DFT results

Calculations on BiSbSeTe$_2$ (Pm, No. 6) with PBE+D3(BJ) yield a lattice parameter a of 7.333 Å, a cell length b of 4.245 Å, a c lattice constant of 10.20 Å, a ρ of 7.136 g/cm^3, an avg. NN distance r$_{NN}$ of 2.963 Å and a β (conventional cell) of 102.9 deg.
With PBE, we obtain for ErHf4Mn5Sn5 (R3m) a lattice parameter a of 4.495 Å and a c lattice constant of 55.39 Å.
Calculations on PtNiCu2 (R3m) with PBEsol yield a lattice parameter a of 2.618 Å, a c lattice constant of 24.73 Å, a ρ of 12.92 g/cm^3 and an avg. NN distance r$_{NN}$ of 2.509 Å.
Calculations on ordered Hf$_{0.5}$Ti$_{0.5}$S$_{0.5}$Se$_{1.5}$ (P3m1, No. 156) with PBE+D3(BJ) yield a lattice parameter a of 3.577 Å, a c lattice constant of 11.79 Å, a ρ of 6.296 g/cm^3, an avg. NN distance r$_{NN}$ of 2.563 Å, a minimum distance from Hf to its nearest neighbors of 2.519 Å and a d$_{max}$ from Hf to its first coordination shell of 2.653 Å.
Calculations on NaGdCu2F8 (I422) with PBE+U yield a lattice parameter a of 5.523 Å and a c lattice constant of 10.45 Å.
Calculations on RuCoSi$_2$Sb$_2$ (R3m, No. 160) ((0001)-plane biaxial strain: +1%) with PBEsol yield a lattice parameter a of 4.201 Å, a c lattice constant of 20.27 Å, a ρ of 7.392 g/cm^3, an avg. NN distance r$_{NN}$ of 2.519 Å, a minimum distance from Co to its nearest neighbors of 2.477 Å and a d$_{max}$ from Co to its first coordination shell of 2.566 Å.
Calculations on BaCa2As2 (Cmc21) with PBEsol yield a lattice parameter a of 4.634 Å, a cell length b of 18.51 Å, a c lattice constant of 7.068 Å, a ρ of 4.025 g/cm^3 and an avg. NN distance r$_{NN}$ of 3.000 Å.
With PBEsol, we obtain for ordered W$_{0.5}$Mo$_{0.5}$O$_3$ (Pmm2, No. 25) ((010)-plane biaxial strain: +2%) a lattice parameter a of 3.845 Å, a cell length b of 7.445 Å, a c lattice constant of 4.023 Å, a ρ of 5.418 g/cm^3, an avg. NN distance r$_{NN}$ of 1.824 Å and a minimum distance from Mo to its nearest neighbors of 1.715 Å.
With PBE, we obtain for ordered Ta$_{0.75}$Nb$_{0.25}$Ru (I4/mmm, No. 139) (P = 12 GPa) a lattice parameter a of 4.273 Å, a c lattice constant of 13.44 Å, a ρ of 14.07 g/cm^3, an avg. NN distance r$_{NN}$ of 2.691 Å, a minimum distance from Ru to its nearest neighbors of 2.665 Å and a d$_{max}$ from Ru to its first coordination shell of 3.191 Å.
With PBEsol, we obtain for ordered Ba$_{0.5}$Sr$_{0.5}$ZrO$_3$ (Amm2, No. 38) a lattice parameter a of 8.317 Å, a cell length b of 5.884 Å, a c lattice constant of 5.899 Å, a ρ of 5.791 g/cm^3 and an avg. NN distance r$_{NN}$ of 2.212 Å.
With PBEsol, we obtain for W$_2$MoO$_9$ (Cmmm, No. 65) a lattice parameter a of 7.407 Å, a cell length b of 12.80 Å, a c lattice constant of 3.803 Å, a ρ of 5.598 g/cm^3 and an avg. NN distance r$_{NN}$ of 1.901 Å.
Calculations on ordered GaAs$_{0.25}$Sb$_{0.75}$ (Amm2, No. 38) with PBE yield a lattice parameter a of 4.316 Å, a cell length b of 8.630 Å, a c lattice constant of 12.20 Å, a ρ of 5.254 g/cm^3 and an avg. NN distance r$_{NN}$ of 2.596 Å.
With PBE, we obtain for Sr$_2$BiTaO$_6$ (P4/mmm, No. 123) a lattice parameter a of 4.275 Å, a c lattice constant of 8.559 Å, a ρ of 7.020 g/cm^3 and an avg. NN distance r$_{NN}$ of 2.246 Å.
With r2SCAN, we obtain for Hf$_2$Zr$_2$C$_3$N (R$\bar{3}$m, No. 166) ((0001)-plane biaxial strain: +0.5%) a lattice parameter a of 3.303 Å, a c lattice constant of 32.13 Å, a ρ of 9.673 g/cm^3, an avg. NN distance r$_{NN}$ of 2.295 Å, a minimum distance from N to its nearest neighbors of 2.344 Å and a d$_{max}$ from N to its first coordination shell of 2.344 Å.
With PBE, we obtain for HfWC$_2$ (R$\bar{3}$m, No. 166) a lattice parameter a of 3.174 Å, a c lattice constant of 15.60 Å, a ρ of 14.14 g/cm^3, an avg. NN distance r$_{NN}$ of 2.229 Å, a minimum distance from C to its nearest neighbors of 2.210 Å and a d$_{max}$ from C to its first coordination shell of 2.286 Å.
Calculations on Pd5In3 (Pbam) (-1% biaxial strain in the (010) plane) with PBE yield a lattice parameter a of 5.692 Å, a cell length b of 11.44 Å, a c lattice constant of 4.202 Å, a ρ of 10.64 g/cm^3, an avg. NN distance r$_{NN}$ of 2.766 Å and a minimum distance from Pd to its nearest neighbors of 2.718 Å. Measurements on Pd5In3 (Pbam) find a = 5.6, b = 11.02, c = 4.239 Å (diffraction, on the paper's own axes).